When the (001) surface of CuSe2 (Pa-3) (6.1 Å film) is calculated with GGA-PBEsol, the electron work function is 5.2 eV.
When the (010) surface of Zr4CrN5 (Immm) (9.0 Å film) is calculated with GGA-PBEsol, the electron work function is 2.6 eV.
When C (P63/mmc) is measured, the work function is 4.8 eV (film, 7 layers, Kelvin probe force microscopy in ultra-high vacuum). When a two-dimensional crystal of graphite (carbon) (P63/mmc) (thickness of 3 layers) is calculated with rev-vdW-DF2 (remark: doubtful), the electron work function is 4.4 eV.
We ran SCAN on the AlBaSi (11-20) surface (P-6m2) (10.7 Å slab) and found that its electron work function is 3.2 eV.
When the (010) surface of CoPd2Ni3 (Amm2) (7.5 Å film) is calculated with WC, the electron work function is 4.7 eV.
We ran GGA-PBEsol on a sheet of NbO2 (under +1% of biaxial strain in its plane) and found that its electron work function is 7.5 eV.
We ran r²SCAN on the Ge3Sn4 (001) surface (C2/m) (18.4 Å slab) and found that its electron work function is 4.3 eV.
When the (100) surface of AgCuAl (I4mm) (4.7 Å film) is calculated with GGA-PBE, the electron work function is 4.2 eV.
We ran revPBE on the HfNTi (100) surface (Cmmm) (13.9 Å slab) and found that its electron work function is 2.9 eV.
When the CoNiRu (11-20) surface (P3m1) (5.2 Å slab) is calculated with GGA-PBE, the electron work function is 4.5 eV.
In the lab, In (phase not stated) shows a work function of 4.12 eV (polycrystal or average over low-index faces). When the bcc indium (110) surface (5.4 Å slab) is calculated with GGA-PBE, the electron work function is 4.0 eV.
When a (111) film of MgAg3 (about 9 Å thick, with Cd for the outermost Ag) is calculated with RPBE, the electron work function is 3.7 eV.